Formula & Space group & System & Theory & Remark & Result & measured \\
\hline
WS2 (tungsten(IV) sulfide) & - & atomically thin sheet & DFT (PBE) & doubtful: it includes the strain energy of another functional's geometry & E_form -0.66 eV atom⁻¹ & - \\
SrPbSn2O6 & I4mm & - & DFT (PBE) & - & ρ 7.385 g/cm3; average nearest-neighbor distance ⟨d_NN⟩ 2.179 Å; lattice parameter a 5.835 Å; lattice parameter c 8.297 Å; average Sn-site bond length (5 nearest neighbors) 2.063 Å & - \\
ordered Na0.5Li0.5S & P-6m2 & - & TPSS & doubtful: it includes the strain energy of another functional's geometry & E_form -0.91 eV atom⁻¹ & - \\
WNbS4 & P-6m2 & - & rev-vdW-DF2 & - & E_form -1.08 eV atom⁻¹ & - \\
ZrO2 (zirconium(IV) oxide) & P4_2/nmc & (001) biaxial strain, ε = +1.5% & PET-MAD-S 1.6 (machine-learned potential) & - & cell volume per atom 11.6 Å³/atom & unstrained ZrO2 (P42/nmc): volume = 11.13 Å³/atom (diffraction) \\
InSc2BN4 & Cm & (010) biaxial strain, ε = +1.5% & DFT (PBEsol) & - & elastic strain energy 3.985 meV atom⁻¹; average in-plane normal stress (+ tensile, − compressive) 3.530 GPa & - \\
NbMo & I41/amd & - & WC & - & near-Fermi-level density of states (DOS, window half-width ≈ 0.4 eV) 0.655 states/eV per atom & - \\
ordered In0.75Ga0.25S & P3m1 & - & PBE+D3(BJ) & - & electron band mass 0.15 m0 & - \\
CsLiCoF4 & P4/mmm & - & r2SCAN meta-GGA & - & maximum site-projected spin moment 2.521 μ_B & - \\
Pb3HfNb2O9 & Cmmm & (001) biaxial strain, ε = -1.2% & SevenNet-0 (machine-learned potential) & - & elastic strain energy 4.220 meV atom⁻¹; average in-plane normal stress (+ tensile, − compressive) -4.097 GPa & - \\
Cd6S3Se2Te & P31m & under uniaxial strain of +3% in the [1-100] direction & Stillinger-Weber (force field) & - & elastic strain energy 6.220 meV atom⁻¹; uniaxial normal stress (compression negative) 2.423 GPa & - \\
Fe6CoPt & P4/mmm & - & DFT (PBEsol) & - & total magnetic moment per atom 2.26 μ_B/atom & - \\
2H-tungsten(IV) selenide & - & (0001) biaxial strain, ε = -1.6% & PBE+D3(BJ) & - & lattice parameter a 3.228 Å; lattice parameter c 12.87 Å; ρ 9.771 g/cm3; average nearest-neighbor distance ⟨d_NN⟩ 2.527 Å; minimum first-shell distance around W 2.527 Å; d_max from W to its first coordination shell 2.527 Å & unstrained WSe2 (2H hexagonal, P63/mmc): a = 3.282, c = 12.96 Å (quoted from earlier work); unstrained WSe2 (hexagonal, P63/mmc): density = 9 g/cm³ \\
antifluorite dimagnesium stannide & - & under an applied pressure of 3 GPa & r2SCAN meta-GGA & - & lowest ω_opt(Γ) (< 0 if imaginary) 214.9 cm-1 & - \\
WMoSe4 & P-6m2 & -1% biaxial strain in the (0001) plane & PBE+D3(BJ) & - & strain perpendicular to the (0001) plane 0.414 % & - \\
BaSrRu2O6 & Amm2 & - & MACE-MPA-0 (machine-learned potential) & - & lowest ω_opt(Γ) (< 0 if imaginary) 79.94 cm-1 & - \\
SnO & Pmn21 & +1% uniaxial strain along [001] & revPBE+D3(BJ) & doubtful: it relaxed to a cell whose proportions differ from the given one's by over 8% & theoretical direct band gap 1.676 eV & unstrained SnO (P4/nmm): smallest direct gap = 2.27 eV \\
Pb3S2Se & P-3m1 & +1.6% (0001) biaxial strain, out-of-plane dimension fixed & HSE06 hybrid DFT & - & theoretical energy band gap 0.51 eV & - \\
CdNiO2 & R-3m & - & LAK & - & total magnetic moment per atom 0.50 μ_B/atom & - \\
Ta3NbO10 & Pm & - & DFT (PBE) & - & minimum first-shell distance around O 1.798 Å; d_max from O to its first coordination shell 2.239 Å & - \\
Sr2ZrPbO6 & I4/m & - & DFT (PBE) & - & E_form -2.48 eV atom⁻¹ & - \\
LaScO3 & P3m1 & - & DFT (PBEsol) & - & electron band mass 1.00 m0 & - \\
NiW2 & Fm-3m & - & DFT (PBEsol) & doubtful & average electron speed at the Fermi level 3.636 10⁵ m/s & - \\
NaBiTi2O6 & P4/mmm & - & r²SCAN+rVV10 & doubtful & harmonic average of the effective mass of holes over crystal directions 1.446 m0 & - \\
ordered Sr0.5Ca0.5ZrO3 & P4/mmm & - & rigid-ion Morse (force field) & - & elastic stiffness constant C44 65.51 GPa; VRH Poisson's ratio 0.272; longitudinal acoustic velocity (polycrystalline average) 8.148 km/s; aggregate shear-wave velocity V_S 4.559 km/s; θ_D from elastic constants 623.8 K & - \\
KBiZr2O6 & Pmm2 & - & RPBE & doubtful: it includes the strain energy of another functional's geometry & E_form -2.45 eV atom⁻¹ & - \\
Sn5Bi & R-3m & same cell size and shape as In5Bi & DFT (PBE) & - & near-Fermi-level density of states (DOS, window half-width ≈ 0.2 eV) 0.468 states/eV per atom & - \\
Ba2AsNbO6 & P4/mmm & - & DFT (PBE) & - & lattice parameter a 4.136 Å; lattice parameter c 8.483 Å; ρ 6.163 g/cm3; average nearest-neighbor distance ⟨d_NN⟩ 2.197 Å & - \\
ordered Ga1.5Al0.5O3 & Cm & (100) biaxial strain, ε = +0.5% & DFT (PBE) & - & elastic strain energy 0.334 meV atom⁻¹; average in-plane normal stress (+ tensile, − compressive) 1.183 GPa & - \\
MoSSe & - & atomically thin sheet, uniaxial strain ε_yy = +1.6%, y in-plane and ⊥ shortest lattice vector & HSE06@PBE & - & theoretical energy band gap 2.18 eV & - \\
AgCu2Al3 & P2/m & shear strain of +1.5% between the [100] and [010] directions & EAM (force field) & doubtful: it relaxed to a cell whose proportions differ from the given one's by over 8% & elastic strain energy 0.475 meV atom⁻¹; shear stress component 0.656 GPa & - \\
Gd2O3 (gadolinium sesquioxide) & P-4m2 & - & r2SCAN meta-GGA & - & maximum site-projected spin moment 6.745 μ_B & - \\